Simulation summary

crystal, space group, system, lab value, method, remark, V/N [Å³/atom]
ZnSnCl6, R-3, (0001) plane strained biaxially by +3%, -, PET-OMat-S (machine-learned potential), -, 25.5
Sc4AlSiNO8, P2_1/c, -, -, hybrid DFT (HSE06), -, 11.5
PbSn4MgSe6, P2/m, -, -, DFT (PBEsol), -, 25.9
atokite (Pd3Sn), -, -, volume 15.61 Å³/atom (diffraction), rSCAN, -, 16.1
elpasolite Cs2NaYbCl6, -, -, -, DFT (PBEsol), -, 29.6
Pb4SnSTe4, I4/mmm, uniaxially strained by -0.8% along [001], -, hybrid DFT (HSE06), -, 32.5
CrMn2Co, Fm-3m, (110) plane strained biaxially by +2.4%, -, DFT (PBEsol), doubtful, 11.5
MoP2, Cmc2_1, -, -, HISS, -, 14.3